First-principles data

formula  space group  case  functional  remark  result  lab value
MgZn7S8  P3m1  +3% biaxial strain in the (0001) plane, other dimensions held  MACE-MPA-0 (machine-learned potential)  -  strain energy E_s 17.23 meV atom⁻¹; avg. in-plane stress (+ = tension) 4.145 GPa  -
In5P4Sb  I-4  -  GFN1-xTB (tight binding)  without LO-TO splitting  highest Γ-point phonon frequency 345 cm⁻¹  -
Gd4FeGa6Ge6  Im-3m  -  PBE+U  -  atomic volume 19.2 Å3/atom  -
hexagonal-diamond germanium  -  uniaxial strain ∥ [11-20]: +0.8%  DFT (PBE)  -  strain energy E_s 0.419 meV atom⁻¹; longitudinal stress in uniaxial tension (+) or compression (−) 0.785 GPa  -
Hf2VMoSi4  Pmmm  -  TPSS  -  density of states N(E) averaged over approximately E_F ± 0.2 eV 0.792 states/eV per atom  -
MgZn4O8  F-43m  -  MACE-MPA-0 (machine-learned potential)  -  lowest optical-branch frequency at the BZ center (negative for an imaginary mode) 65.30 cm⁻¹  -
AuAlSb4O12  P2/m  ε_biax = +1.6% in the (010) plane, all other strains zero  r2SCAN meta-GGA  doubtful  density of states N(E) averaged over approximately E_F ± 0.4 eV 0.090 states/eV per atom  -
K3PBr6  Fm-3m  -  DFT (PBE)  -  ΔH_f -1.19 eV/atom  -
ZrWGe2Si2  C2  -  PET-OMat-S (machine-learned potential)  -  ΔH_f -0.27 eV/atom  -
Ca2SbF  R-3m  -  DFT (PBE)  -  ΔH_f -1.75 eV/atom  -
V2WTiO8  Pm  -  revTPSS  -  net magnetization 0.26 μ_B/atom  -
dolomite-type MgB2SnO6  -  -  DFT (PBE)  -  electron band mass 0.68 mₑ  -
TiCoNi2Al2  Amm2  at p = 4 GPa  MS2  -  atomic volume 12.0 Å3/atom  -
Se  P3121  -1.6% biaxial strain in the (0001) plane  HSE06@PBE  -  computed E_g^dir 0.886 eV  unstrained Se (P3221): smallest direct gap 1.95 eV (at an unstated temperature)
WMoS4  -  free-standing 2D crystal  DFT-LDA  -  computed band gap E_g 1.62 eV  -
HfZr3TiN5  Cm  uniaxial strain ∥ [001]: +1.2%  DFT (PBEsol)  -  d_max from N to its first coordination shell 2.335 Å; average lateral strain -0.353 %  -
m-hafnium oxide  -  -0.5% biaxial strain parallel to (100)  DFT (PBE)  -  atomic volume 11.8 Å3/atom  unstrained HfO2 (P21/c): volume 11.53 Å³/atom (diffraction)
matlockite (PbFCl)  P4/nmm  at 6 GPa  PBE0@PBE  -  computed E_g^dir 5.287 eV  PbFCl (P4/nmm) at ambient pressure: band gap 5.2 eV (single crystal, reflection spectroscopy)
Zn5S4Te  I-4m2  -4.5% biaxial strain parallel to (001)  SevenNet-l3i5 (machine-learned potential)  -  atomic volume 21.1 Å3/atom  -
Cd3SeTe2  P3m1  -  r2SCAN+D3(BJ)  -  ΔH_f -0.58 eV/atom  -
Ag2CuSn  Pmm2  -1% biaxial strain in the (001) plane  DFT (PBE)  -  strain energy E_s 1.380 meV atom⁻¹; avg. in-plane stress (+ = tension) -1.111 GPa  -
MnP-type iron monophosphide  Pnma  -  r2SCAN meta-GGA  -  highest spin moment of any atom 1.174 μ_B  ordered moment 0.46 μB (for Fe, 4.2 K, Fe I site)
fcc erbium  -  -  DFT (PBEsol)  not the ground state  K_0 24 GPa  Er (hexagonal, P63/mmc): bulk modulus 44.4 GPa
Fe3Co2Ni  P4/mmm  -  PET-OMat-S (machine-learned potential)  -  K_0 166 GPa  -
Mn3Co2Si3  Cmcm  -  DFT (PBE)  -  ΔH_f -0.40 eV/atom  -
InAl3P2As2  Pmm2  ε_biax = +3% in the (010) plane, all other strains zero  DFT (PBEsol)  doubtful  ε(0) 12.9  -
Cd2ZnSeTe2  P3m1  -  PET-OMat-S+D3(BJ) (machine-learned potential)  -  K_0 45 GPa  -
W3Mo5N8  P3m1  +0.8% uniaxial strain along [0001]  PET-OMat-S (machine-learned potential)  -  atomic volume 10.2 Å3/atom  -
CoAl3  P4/mmm  -  r2SCAN meta-GGA  -  lowest optical-branch frequency at the BZ center (negative for an imaginary mode) 117.6 cm⁻¹  -
SrSbP  P4/nmm  ε_biax = +2.4% in the (001) plane, all other strains zero  DFT (PBEsol)  -  computed band gap E_g 0.00 eV  -
WMo2Al  Ama2  -  DFT (PBEsol)  -  density of states N(E) averaged over approximately E_F ± 0.2 eV 0.438 states/eV per atom  -
MgCo4S6  R-3  -  DFT (PBEsol)  -  mass per unit volume 5.083 g cm⁻³; average nearest-neighbour interatomic distance 2.260 Å; a-axis length 5.699 Å; unit-cell parameter c 15.76 Å; average Co-site bond length (6 nearest neighbors) 2.288 Å  -